AuAlSe2 (space group R3m)
functional: GGA-PBE
formation enthalpy: -0.30 eV per atom

gallium telluride (GaTe) (space group R3m)
functional: DFT-LDA
formation enthalpy: -0.33 eV per atom
lab value: GaTe (C2/m): formation enthalpy = -78.8 kJ/mol, or -0.40835 eV/atom (298 K, calorimetry)

Mo6FeSe8 (space group R-3)
functional: optB88-vdW
remark: doubtful: it includes the strain energy of another functional's geometry
formation enthalpy: -0.39 eV per atom

Mg2CuZnO4 (space group P4mm)
functional: MACE-MPA-0 (machine-learned potential)
average volume per atom: 9.8 Å³/atom

BaLaFe2O6 (space group Fm-3m)
functional: WC
net magnetization: 0.68 μB per atom

titanium orthosilicate (TiSiO4) (space group F-43m), +1.5% isotropic strain within the (001) plane
functional: HSE03
calculated energy band gap: 5.31 eV

wurtzite gallium arsenide
functional: PBE0
calculated lowest direct band-gap energy E_dir: 1.435 eV
lab value: GaAs (cubic, F-43m): band gap = 1.42 eV (direct)

iron (Fe) (space group Fm-3m)
functional: PET-OMat-S (machine-learned potential)
GH: 99.80 GPa
Hill-averaged Young's modulus: 228.9 GPa
second-order elastic constant C11: 167.9 GPa
second-order elastic constant C12: 78.12 GPa
second-order elastic constant C44: 169.0 GPa
ν_VRH: 0.147
lab value: Fe (Im-3m): shear modulus = 82 GPa (polycrystal, electrolytic), Young's modulus = 197 GPa (298 K), Poisson's ratio = 0.29 (Armco iron)

YSbSe3 (space group Immm)
functional: GGA-PBE
remark: doubtful
electronic DOS in a window of about ±0.2 eV centered on the Fermi energy: 0.318 states/eV per atom

Ge2Si (space group Imma), applied [001]–[100] shear of +2.25%
functional: GGA-PBEsol
energy difference ΔE with respect to the unstrained lattice: 2.273 meV atom⁻¹
τ: 1.486 GPa

rock-salt PbTe (space group Fm-3m)
functional: r2SCAN meta-GGA
average volume per atom: 34.9 Å³/atom
lab value: volume = 29.18 Å³/atom (diffraction)

MgZnO2 (space group P-3m1)
functional: HSE06@PBE
calculated energy band gap: 3.79 eV
lab value: Mg0.5Zn0.5O (alloy): band gap = 4.5 eV (film, metastable solid solution)

ZrSSe, two-dimensional crystal
functional: GGA-PBEsol
remark: doubtful
conduction band minimum below the vacuum level: 5.19 eV

TaMo3S8 (space group P-6m2)
functional: r2SCAN meta-GGA
remark: doubtful: it includes the strain energy of another functional's geometry
formation enthalpy: -1.03 eV per atom

KNaGa2Te4 (space group I422), under uniaxial strain of +2% in the [110] direction
functional: GGA-PBEsol
remark: without LO-TO splitting
ω_max(Γ): 223 1/cm

zinc metasilicate (ZnSiO3) (space group C2/m), under uniaxial strain of +1% in the [010] direction
functional: GGA-PBE
lattice parameter a: 12.25 angstrom
length of lattice vector b: 2.884 angstrom
lattice constant c: 5.824 angstrom
density: 4.747 g/cm³
mean nearest-neighbour (NN) spacing: 1.775 angstrom
minimum first-shell distance around Zn: 1.924 angstrom
lab value: unstrained ZnSiO3 (amorphous): density = 3.86 g/cm³ (glass)

CsCl-type lithium auride (space group Pm-3m)
functional: DFT-LDA
remark: without LO-TO splitting
ω_max(Γ): 370 1/cm

Fe4S3Te (space group P4mm)
functional: DFT-LDA
remark: doubtful: it includes the strain energy of another functional's geometry
formation enthalpy: -0.55 eV per atom

RbCuTiN2 (space group P-4m2), +1.6% isotropic strain within the (110) plane
functional: GGA-PBEsol
calculated lowest direct band-gap energy E_dir: 1.138 eV

IrCo2 (space group P3m1), under uniaxial strain of +1% in the [1-100] direction
functional: MACE-MPA-0 (machine-learned potential)
energy difference ΔE with respect to the unstrained lattice: 1.514 meV atom⁻¹
axial stress under uniaxial loading (tensile positive): 3.880 GPa

strontium chloride (SrCl2) (space group Pnnm)
functional: HSEsol
calculated energy band gap: 6.61 eV
lab value: SrCl2 (Fm-3m): band gap = 7.5 eV

AlVC2 (space group R3m)
functional: GW (G0W0@PBE)
calculated energy band gap: 1.50 eV

Ga2AlN3 (space group P3m1), +2.4% (10-10) biaxial strain, out-of-plane dimension fixed
functional: PET-OMAD-S (machine-learned potential)
energy difference ΔE with respect to the unstrained lattice: 16.87 meV atom⁻¹
mean in-plane stress σ∥ (positive = tensile): 9.655 GPa

Si5C4Ge (space group Imm2), -2.25% isotropic strain within the (001) plane
functional: SCAN
electronic DOS in a window of about ±0.2 eV centered on the Fermi energy: 0.086 states/eV per atom

SnSi4C5 (space group P3m1)
functional: PET-OMAD-S (machine-learned potential)
GH: 142.6 GPa
Hill-averaged Young's modulus: 342.9 GPa
second-order elastic constant C11: 399.1 GPa
second-order elastic constant C12: 101.3 GPa
second-order elastic constant C13: 64.93 GPa
second-order elastic constant C33: 469.5 GPa

B1 silicon carbide
functional: GGA-PBE
average volume per atom: 8.4 Å³/atom
lab value: SiC (R3m): volume = 10.33 Å³/atom (diffraction)

open-framework Si (Si24) (space group Cmcm), +1.5% biaxial strain in the (100) plane
functional: GGA-PBE
hole eff. mass (directional harmonic avg.): 0.298 mₑ
energy difference ΔE with respect to the unstrained lattice: 5.676 meV atom⁻¹
mean in-plane stress σ∥ (positive = tensile): 2.716 GPa
lab value: unstrained Si (Fd-3m): hole mass = 0.52 m_e

Ge2SSe, sheet, -1.2% biaxial strain in its plane
functional: revTPSS
conduction band minimum below the vacuum level: 3.38 eV

silver indium selenide (AgInSe2) (space group P3m1)
functional: r2SCAN meta-GGA
remark: doubtful
mean magnitude of the group velocity on the Fermi surface: 2.429 10⁵ m/s

barium hexafluoroplumbate (BaPbF6) (space group R-3m)
functional: SevenNet-0 (machine-learned potential)
average volume per atom: 16.7 Å³/atom
lab value: volume = 15.08 Å³/atom (diffraction)

cubic perovskite SZO, +2% isotropic strain within the (111) plane
functional: GGA-PBE
hole eff. mass (directional harmonic avg.): 1.354 mₑ
energy difference ΔE with respect to the unstrained lattice: 9.439 meV atom⁻¹
mean in-plane stress σ∥ (positive = tensile): 5.289 GPa

tetragonal perovskite strontium stannate
functional: PBEsol+D3(BJ)
average volume per atom: 13.0 Å³/atom
lab value: SrSnO3 (Pnma): volume = 13.07 Å³/atom (diffraction)